CdCON2H4Cl2 (P-1): calculated and measured properties

### Volume
| source | value | notes |
|---|---|---|
| lab | 13.31 Å³/atom | diffraction |
| r2SCAN+rVV10 | 12.78 Å³/atom | calculated |